Calculated properties

According to DFT (PBEsol), GeIn2Te4 in I-4 has a formation energy of -0.12 eV/atom.
According to r2SCAN meta-GGA, ZrAl2BaO6 in R32 has a mean electron effective mass of 1.59 m_e.
At the PBEsol+DMFT level, PtRuP in F-43m ((110) biaxial strain, ε = -1%) shows a largest lasting moment of a d shell in the paramagnet of 0.058 μB, a largest instantaneous moment of a d shell of 1.454 μB and a mass enhancement of the quasiparticles of 1.106.
At the v2-sregTM level, manganese tetraboride (MnB4) in Immm ((100) biaxial strain, ε = +2.4%) shows a density of states within about 0.2 eV of the Fermi level of 0.123 states/eV per atom, a spin polarisation near the Fermi level of -15.66 % and a largest spin moment on one atom of 0.625 μB.
At the DFT (PBEsol) level, Li2MgSiS4 in I-42m shows an elastic constant C13 of 35.14 GPa, an elastic constant C33 of 53.66 GPa, an elastic constant C44 of 22.21 GPa, a Poisson's ratio (Hill average) of 0.322, a longitudinal speed of sound in a polycrystal of 5.875 km/s and a transverse speed of sound in a polycrystal of 3.011 km/s.
At the DFT (PBEsol) level, Mo5Sn in Cmmm shows a volume of 16.0 Å³/atom.
According to r2SCAN50, BiInKH in P3m1 has a volume of 28.5 Å³/atom.
At the rev-vdW-DF2 level, GaSeBr7 in Pc (uniaxial [100] strain of +1%) shows a calculated band gap of 2.00 eV.
According to DFT (PBEsol), HfLiNO in Pmmn has a lowest optical phonon at the zone centre (negative if imaginary) of 103.2 cm⁻¹.
At the r2SCAN+D3(BJ) level, VZrHfS6 in P312 shows a lattice constant a of 6.116 Å, a lattice constant c of 5.755 Å, a density of 4.569 g/cm³ and a mean distance to the nearest neighbour of 2.436 Å.
At the r2SCAN meta-GGA level, Sr2VGeO6 in Fm-3m (+2.25% shear strain between [001] and [110]) shows a density of states within about 0.2 eV of the Fermi level of 0.313 states/eV per atom, a spin polarisation near the Fermi level of 100 % and a largest spin moment on one atom of 1.029 μB.
According to GLLB-SC, ordered BeS0.5Se0.5 in I-42d ((100) biaxial strain, ε = -3%) (remark: doubtful) has a mean electron effective mass of 0.36 m_e.
According to WC, LuPt2Al2 in P4/nmm has a density of states within about 0.2 eV of the Fermi level of 0.466 states/eV per atom.
At the SCAN level, MoNb3C2N2 in P3m1 shows a volume of 10.6 Å³/atom.
At the HSE06 hybrid DFT level, chromium sulfide chloride (CrSCl) in Pmmn shows a largest spin moment on one atom of 2.830 μB.
At the r2SCAN meta-GGA level, Y4S3O4 in Amm2 (P = 1.5 GPa) shows a hole mass (harmonic mean over directions) of 0.901 m_e.
At the HISS level, MgAg2Sn in P4/mmm shows a calculated band gap of 0.00 eV.
At the r2SCAN meta-GGA level, MgAg2Zn in P4/mmm (on the lattice of MgAg2Sn) shows a density of states within about 0.2 eV of the Fermi level of 0.299 states/eV per atom.
At the r2SCAN meta-GGA level, Mo3TaC2N2 in R-3m shows a volume of 10.5 Å³/atom.
At the DFT-LDA level, CsHfBr3 in P63/mmc shows a formation energy of -1.73 eV/atom.
According to MEAM (force field), Ni4Pd5 in Immm (uniaxial [100] strain of +2%) has an energy relative to the unstrained cell of 2.616 meV/atom and a uniaxial stress, positive in tension of 3.022 GPa.
At the SCAN level, V4C2InSn in P-6m2 (on the lattice of V4C2SnGe) shows a density of states within about 0.2 eV of the Fermi level of 0.598 states/eV per atom.
At the PET-OMat-S (machine-learned potential) level, Nb2Co2GeSi in Pmc21 (at 16 GPa) shows a volume of 13.0 Å³/atom.
At the r2SCAN meta-GGA level, CV2 in P-3m1 (uniaxial [0001] strain of -1.2%) shows a density of states within about 0.2 eV of the Fermi level of 0.426 states/eV per atom, a mean Fermi velocity of 2.399 10⁵ m/s, an energy relative to the unstrained cell of 2.210 meV/atom and a uniaxial stress, positive in tension of -5.569 GPa.
According to HSE06 hybrid DFT, InLaRb2O4 in P2/m (using the Rb2LaYO4 cell parameters) has a mean electron effective mass of 0.33 m_e.
According to vdW-DF, Cd4HfSc3 in P4/mmm has a formation energy of -0.23 eV/atom.
At the DFT (PBEsol) level, Al3CoNb2 in Cmmm shows a net magnetic moment of 0.09 μB/atom.
At the r2SCAN meta-GGA level, SnTi2 in P6_3/mmc (biaxially strained by +2.4% in the (10-10) plane, cell otherwise fixed) shows a mean distance to the nearest neighbour of 2.795 Å, a shortest distance from Sn to its first shell of neighbours of 2.754 Å and a longest distance from Sn to its first shell of neighbours of 3.131 Å.
As measured, MnSr2Ge2OS6 (P-421m) has a volume of 23.42 Å³/atom (293 K, diffraction). At the r2SCAN meta-GGA level, melilite-type MnSr2Ge2OS6 (FM state) shows a volume of 23.6 Å³/atom.
At the r2SCAN+SOC level, InLuOSe2 in P4/nmm shows a calculated smallest direct gap of 0.851 eV.
At the HISS level, C6H8S4 in P1 (P = 4 GPa) shows a mean electron effective mass of 2.81 m_e.
At the MS2 level, NbSrNO2 in P4mm shows an energy relative to the Ima2 structure of 31.91 meV/atom.